| Formula | Space group | Case | lab value | Functional | Remark | Result |
|---|---|---|---|---|---|---|
| SrAg5 | F-43m | neutral Ag vacancy (V_Ag) (16-fold site), 24 atoms/cell | - | r2SCAN meta-GGA | - | density of states within about 0.4 eV of the Fermi energy 0.376 states/eV per atom |
| Ni3Cu5 | Cmmm | - | - | HSE06 hybrid DFT | - | density of states within about 0.4 eV of the Fermi energy 0.422 states/eV per atom; G_Hill 42.25 GPa; VRH Young's modulus 116.1 GPa; Poisson's ratio νH in the Hill approximation 0.374; polycrystalline P-wave velocity 4.815 km/s; polycrystalline shear wave velocity 2.160 km/s |
| brownmillerite-type Ca2Al2O5 | - | Pd substitutional on Ca (Pd_Ca), x_Pd = 6.25% | - | r2SCAN meta-GGA | - | theoretical HOMO-LUMO energy gap ΔEHL 1.300 eV |
| Y3CoTe (110) | P2_1/m | 3.5 Å thick film | - | DFT-LDA | - | density of states within about 0.2 eV of the Fermi energy 1.045 states/eV per atom |
| Cs2NaErCl6 | Fm-3m | La substituting for Er, 1 in 4 | - | SOGGA | - | spin polarisation of the electronic states near the Fermi level -99.12 %; net spin magnetisation per cell 9 Bohr magnetons; maximum local spin moment 2.822 Bohr magnetons |
| BaMgAu | P31m | neutral Mg interstitial, 27-atom cell | - | DFT (PBEsol) | - | density of states within about 0.4 eV of the Fermi energy 0.622 states/eV per atom |
| Zr5Ga3O | P6_3/mcm | Hf substitutional on Zr (Hf_Zr) (17-fold site), 1 in every 20 substituted | - | HSE06 hybrid DFT | doubtful: it includes the strain energy of another functional's geometry | substitution energy 0.26 eV |
| Cr5Te6Se2 | C2/m | neutral Se vacancy (V_Se), 26 atoms/cell | - | SCAN | - | density of states within about 0.4 eV of the Fermi energy 0.291 states/eV per atom; spin polarisation of the electronic states near the Fermi level 74.20 %; net spin magnetisation per cell 30.09 Bohr magnetons; maximum local spin moment 3.517 Bohr magnetons |
| Fe2Ir3RhPt3 | Cm | - | - | DFT-LDA | not the ground state | magnetic moment 0.59 μB/atom |
| Br4ICl3 | Imm2 | - | - | DD-PBE0 | - | theoretical electronic band gap 2.47 eV |
| Zr2O | P4_2/mnm | - | - | DFT (PBEsol) | - | mean atomic volume 15.6 A^3/atom |
| Ta2NbCo9 | R-3m | (0001) surface, 6.2 Å film | - | DFT (PBEsol) | - | electron work function 4.95 eV |
| Cd4SnS3Te2 | Cm | neutral Te vacancy (V_Te) (next to 3 Cd and 3 Sn), 30 atoms per supercell, pure elements as reference | - | optB88-vdW | doubtful: it includes the strain energy of another functional's geometry | defect formation enthalpy ΔHf 1.22 eV |
| BaCd2 | Imma | - | - | MS0 | - | density of states within about 0.2 eV of the Fermi energy 0.705 states/eV per atom |
| Y3ScIn4N8 | Cm | - | - | DFT (PBEsol) | - | theoretical max. energy gap near EF 1.056 eV; theoretical HOMO-LUMO energy gap ΔEHL 1.056 eV |
| eulytine (Bi4Si3O12) | - | Re substitutional on Bi (Re_Bi), 1 in every 8 substituted | - | SCAN+rVV10 | - | theoretical HOMO-LUMO energy gap ΔEHL 0.865 eV |
| MnAu2Ga (110) | Fm-3m | 6.7 Å thick film | - | DFT (PBEsol) | - | surface energy 1.00 J/m2 |
| Ti4SiBi2 (101) | I4/mcm | 11.1 Å thick film | - | optB88-vdW | doubtful: it includes the strain energy of another functional's geometry | surface energy 1.55 J/m2 |
| tetradymite (Bi2Te2S) | R-3m | Si substituting for Bi, 1 in 14 | - | DFT-LDA | doubtful: it includes the strain energy of another functional's geometry | substitution energy 1.46 eV |
| Ba2Pb2HfZr3O12 | P-4m2 | - | - | HSE06 hybrid DFT | - | theoretical electronic band gap 4.30 eV |
| CaLa2Ir | R-3m | - | - | r2SCAN meta-GGA | - | density of states within about 0.2 eV of the Fermi energy 0.918 states/eV per atom; Fermi-surface average of vF 3.305 10⁵ m/s; G_Hill 10.79 GPa; VRH Young's modulus 28.29 GPa; second-order elastic constant C11 55.23 GPa; second-order elastic constant C12 20.73 GPa |
| V3Mo2 | R-3m | - | - | DFT (PBEsol) | without LO-TO splitting | ω_max(Γ) 277 cm-1 |
| Ga2AlBAs4 (11-20) | R3m | 3.9 Å thick film | - | r2SCAN+D4 | - | conduction band minimum below the vacuum level 3.74 eV |
| Ti2MnIr2NiAl2 | P-4m2 | - | - | mBEEF | - | density of states within about 0.4 eV of the Fermi energy 0.389 states/eV per atom |
| Ga5AsNSb3 | Cm | - | - | BEEF-vdW | - | density of states within about 0.4 eV of the Fermi energy 0.104 states/eV per atom |
| Ag2B2TeSe3 | P1 | - | - | GW (G₀W₀@PBE) | - | theoretical electronic band gap 2.07 eV |
| BaCaRuAlO6 | F-43m | - | - | HSE06 hybrid DFT | not the ground state | formation energy per atom -2.33 eV/atom |
| K2TlAsCl6 | R3 | Sr substitutional on K (Sr_K) (site 1 of 2), 1 in every 6 substituted | - | HSE06 hybrid DFT | doubtful: it includes the strain energy of another functional's geometry | substitution energy -0.63 eV |
| MgBi2O6 | P42/mnm | Li substituting for Bi, 1 in 8 | undoped MgBi2O6 (P42/mnm): band gap 1.8 eV (powder, optical band gap) | HSE06 hybrid DFT | - | theoretical max. energy gap near EF 0.386 eV; theoretical HOMO-LUMO energy gap ΔEHL 0.386 eV; net spin magnetisation per cell 4 Bohr magnetons; maximum local spin moment 0.740 Bohr magnetons |
| Ni3GeSe4 (100) | I-42m | 5.4 Å thick film | - | vdW-DF-cx | - | density of states within about 0.2 eV of the Fermi energy 0.711 states/eV per atom |
| Ir3In7 | Im-3m | Ru substitutional on Ir (Ru_Ir), 1 in every 12 substituted | - | r2SCAN+rVV10 | doubtful: the k-mesh, or the interpolation on it, may be too coarse | substitution energy 0.86 eV |
| MnFeB2 (010) | Amm2 | 8.7 Å thick film | - | DFT (PBEsol) | - | surface energy 3.69 J/m2 |